First-principles data

SeO2 [Pmc21], uniaxially strained by +3% along [010], zero transverse strain
functional: HSE06+D3
calculated band gap: 5.23 eV

BaSr2CaSe4 [Cmmm], under biaxial strain of +1.5% in the (010) plane, other dimensions fixed
functional: DFT-r2SCAN
remark: without LO-TO splitting
maximum zone-center phonon frequency (no LO-TO splitting): 186 1/cm

Pb3O4 [Pbam], +0.75% (100) biaxial strain
functional: PET-OMat-S (machine-learned potential)
energy difference ΔE with respect to the unstrained lattice: 0.760 meV/atom
mean in-plane stress σ∥ (positive = tensile): 0.883 GPa

zircon-type ScVO4 [I41/amd]
functional: optB88-vdW
remark: without LO-TO splitting
maximum zone-center phonon frequency (no LO-TO splitting): 911 1/cm
experiment: highest zone-centre phonon = 914.2 cm⁻¹ (powder, Raman)